formula & space group & system & lab value & functional & remark & result \\
\hline
Mo3IrPt2Si3 & P3m1 & - & - & PBEsol & doubtful: it includes the strain energy of another functional's geometry & ΔH_f -0.16 eV atom⁻¹ \\
PTO (PbTiO3) & P4mm & - & - & PW91 & doubtful & electron effective mass 0.83 m0 \\
W4Se5Te3 & Cm & [100], [010] shear strain component = +5.4% & - & PBE & doubtful & harmonic mean of the directional hole effective masses 0.963 m0 \\
BaTiTe2H2 & Pmm2 & (100) in-plane biaxial strain of +2.25%, no out-of-plane cell relaxation & - & PBE & - & strain energy 8.443 meV per atom; average in-plane stress (tensile positive) 2.867 GPa \\
DyAl2 & Fd-3m & - & - & MACE-MPA-0 (machine-learned potential) & not the ground state & ΔH_f -0.53 eV atom⁻¹ \\
cinnabar-type mercuric telluride & - & - & HgTe (zincblende, F-43m): band gap = 0.0 eV (298 K, zero-gap, direct) & PBEsol & - & calculated E_g^dir 0.512 eV \\
rock-salt PbTe & Fm-3m & -1.5% biaxial strain in the (110) plane & - & PBE & - & strain energy 4.020 meV per atom; average in-plane stress (tensile positive) -1.234 GPa \\
YScInN3 & I4mm & - & - & MACE-MPA-0 (machine-learned potential) & - & B_0 145 GPa \\
BiBr3 & P6322 & -4.5% biaxial strain in the (0001) plane & unstrained BiBr3 (C2/m): volume = 36.37 Å³/atom (diffraction) & rev-vdW-DF2 & - & V/N 32.7 Å^3/atom \\
lead(II) fluoride (PbF2) & P41212 & - & - & PBEsol & - & electron effective mass 0.72 m0 \\
TiNbO4 & P-4m2 & at 1.5 GPa & - & r2SCAN & - & D(E) averaged from about 0.2 eV below to about 0.2 eV above E_F 0.564 states/eV per atom; spin polarization near the Fermi level 97.21 %; highest spin magnetic moment among all atomic sites 0.422 μ_B \\
Pb2ZrNbO6 & P4/mmm & [001] axis strained uniaxially by -1.5% & - & PBE & doubtful & strain energy 2.742 meV per atom \\